- CaSeO<sub>3</sub> (calcium selenite) in P2<sub>1</sub>/c: Boltzmann equation in r²SCAN Wigner coherence term as a fraction of the total lattice thermal conductivity at 300 K (r2SCAN, Boltzmann transport) 13.06 %, lattice thermal conductivity anisotropy ratio κ<sub>max</sub>/κ<sub>min</sub> at 300 K (BTE, r2SCAN) 1.59, lowest directional κ<sub>L</sub> at 300 K (r2SCAN) 2.13 W/m·K, mean relative phonon linewidth at 300 K (BTE, r2SCAN) 2.63 %, isotropic average of the lattice thermal conductivity tensor at 300 K (Boltzmann transport, r2SCAN meta-GGA) 2.92 W/m·K
- Al<sub>2</sub>AsSb in I-42d: r²SCAN+rVV10 with independent particles and HSE06's gap polarization anisotropy of the absorption onset 0.05 eV, electronic contribution to the relative permittivity at the independent-particle level 9.12, linear absorption coefficient at a wavelength of 589 nm 0.00 per μm
- Ruddlesden-Popper barium orthoplumbate, gap: HSE06, wavelength: 589, thickness: 500: r²SCAN with independent particles and HSE06's gap polarization anisotropy of the absorption onset 0.01 eV, linear absorption coefficient at a wavelength of 589 nm 0.00 per μm, theoretical maximum solar cell efficiency for a film 500 nm thick 3.6 %, electronic contribution to the relative permittivity at the independent-particle level 4.39
- Cu2GeTeS2 in Imm2: DFT (r2SCAN) calculated density 5.19 g/cm3, decomposition energy ΔE<sub>d</sub> (compound minus competing phases) 25 meV atom⁻¹, cohesive energy of the solid 3.61 eV/atom
- Ba3ZnIn in Pmc21: DFT (r2SCAN) calculated density 4.60 g/cm3, decomposition energy ΔE<sub>d</sub> (compound minus competing phases) 65 meV atom⁻¹, cohesive energy of the solid 2.27 eV/atom, electronic density of states at the Fermi level N(E<sub>F</sub>) 0.89 per eV per atom
- BaP<sub>2</sub>Pd<sub>2</sub> in I4/mmm: DFT-PBEsol square-wire resistivity ρ (w = 8 nm, T = 300 K) 32.6 μΩ·cm
- O<sub>3</sub>SrZn<sub>2</sub> in Pmn2<sub>1</sub>: hybrid DFT (HSE06) calculated min. direct gap 3.24 eV, calculated band gap with SOC 3.24 eV
- AlFeHf in Amm2: DFT (r2SCAN) calculated energy gap 0.00 eV
- CdS<sub>4</sub>Zn<sub>3</sub> in P-43m: DFT (r2SCAN) electron effective mass 0.19 m0
- Hf<sub>3</sub>O<sub>8</sub>Sn in P1, temperature: 300: DFT (r2SCAN) lattice contribution to the thermal conductivity at 300 K, maximized over direction (Boltzmann equation, r2SCAN functional) 7.64 W/m·K, directionally averaged lattice thermal conductivity κ<sub>l</sub> at 300 K for a monoisotopic composition (Peierls–Boltzmann equation, r2SCAN) 7.09 W/m·K, r2SCAN BTE 4ph share of heat-carrying phonon scattering at T = 300 K 4.8 %, Λ<sub>50</sub> at 300 K (phonon BTE, r2SCAN) 45.8 nm, lattice thermal conductivity along the a axis at 300 K from the Boltzmann transport equation with r2SCAN 7.61 W/m·K, κ<sub>lat</sub>,b (300 K, BTE, r2SCAN) 7.50 W/m·K
- Mg<sub>2</sub>ScZn(114) slab in I4/mmm: DFT (r2SCAN) E<sub>vac</sub> − E<sub>F</sub> 3.78 eV
- MoRu<sub>7</sub> in P-6m2: DFT (r2SCAN) smallest principal value of the phonon-limited resistivity tensor at 300 K 11.19 μΩ·cm
- rhombohedral zinc orthogermanate: Meep, on r²SCAN with the gap of HSE06 flat-lens zone efficiency at λ = 532 nm 15.4 %
- B2 MnNi in Pm-3m: DFT (r2SCAN) magnetic moment 2.40 μB per atom
- SrCdBi2 in I4/mmm: Meep, on r²SCAN+rVV10 wire-grid polarisation extinction ratio for 193 nm light 8.0 dB, transmission of the wire grid at 193 nm 25 %
- ScZr2Bi in Cmcm: isotropic Eliashberg theory in r²SCAN isotropic Migdal–Eliashberg critical temperature 0.9 K
- CdCu<sub>2</sub>Nd<sub>2</sub> in Cmmm: DFT (r2SCAN) width of the hyperbolic energy window 0.00 eV, CIELAB chroma 10, lightness L* 78, CIELAB red–green component 2, b* (yellowness/blueness) 10, lowest principal plasma energy 3.21 eV
- BaPdS<sub>2</sub> in Cmcm, carriers: electrons: a model fitted to full electron-phonon transport (PBEsol, on bands fitted to HSE06's) optimal orientation-averaged n-type S²σ from a model fitted to full e-ph matrix elements 2.4 μW/(cm K²)
- huntite-type praseodymium aluminium borate: DFT (r2SCAN) lattice contribution to the thermal conductivity at 300 K, maximized over direction (Boltzmann equation, r2SCAN functional) 10.69 W/m·K, r2SCAN isotope effect P = (κ<sub>pure</sub> − κ<sub>nat</sub>)/κ<sub>nat</sub> on the lattice thermal conductivity at 300 K 0.49 %
- ilmenite NaSbO3 in R-3: DFT (r2SCAN) V/N 13.0 Å^3/atom [measured: volume 12.92 Å³/atom (diffraction)]
- Aurivillius-phase calcium bismuth tantalate in Cmc2<sub>1</sub>: r²SCAN+rVV10 V/N 13.1 Å^3/atom [measured: volume 13.21 Å³/atom (diffraction)]
- 2H-tantalum(IV) sulfide: r²SCAN, from the optical spectrum intraband plasma frequency 3.00 eV [measured: plasma energy 2.98 eV (roughly, in the basal plane, from the integrated optical conductivity, on a single crystal)]
- NSi<sub>3</sub>V<sub>5</sub> in P6<sub>3</sub>/mcm: DFT (r2SCAN) magnetic moment 0.00 μB per atom
- Ag3TaSe4 in P-43m: r²SCAN+rVV10 (remark: without LO-TO splitting) highest phonon wavenumber at q = 0 (without LO–TO splitting) 250 1/cm
- O<sub>3</sub>RaSr<sub>2</sub> in P-3m1: hybrid DFT (HSE06) calculated energy gap 4.00 eV
- NbO<sub>3</sub>Sr(010) slab in Pnma: DFT (r2SCAN) specific surface energy 1.31 J m-2
- B<sub>2</sub>CoNb in Pnma: DFT (r2SCAN) formation energy from the elements -0.60 eV/atom
- Lu<sub>2</sub>O<sub>6</sub>U in Immm, temperature: 300: Boltzmann equation in the hybrid HSE06 orientationally averaged κ<sub>ph</sub> at T = 300 K from the BTE with HSE06 force constants 6.58 W/m·K, phonon thermal conductivity κ<sub>ph</sub> in the direction where it is lowest, from the Boltzmann equation with HSE06 at 300 K 6.23 W/m·K, highest-to-lowest directional ratio of lattice thermal conductivity κ<sub>l</sub> at 300 K obtained by solving the BTE with HSE06 1.12, average phonon linewidth-to-frequency ratio at 300 K from the Boltzmann transport equation with HSE06 3.90 %, relative coherence contribution to the lattice thermal conductivity at 300 K (BTE, HSE06) 12.00 %
- Al3Se4 in P-43m, wavelength: 633, thickness: 10: DFT-PBEsol CIELAB red–green component -5, b* (yellowness/blueness) -18, CIELAB chroma 19, solar absorptance of a flat surface 54 %, visible light transmittance of a film 10 nm thick 91 %, width of the hyperbolic energy window 0.00 eV
- Cd<sub>2</sub>SSe in R3m: HSE06+D3 calculated min. direct gap 1.71 eV, calculated density 5.35 g/cm3, decomposition energy ΔE<sub>d</sub> (compound minus competing phases) 9 meV atom⁻¹
- Mg2NiTa2O8 in C2/c: r²SCAN+U formation energy from the elements -2.88 eV/atom
- C4H7AsO2S2 in Fdd2: r²SCAN+rVV10 V/N 10.4 Å^3/atom [measured: volume 10.78 Å³/atom (122 K, diffraction)]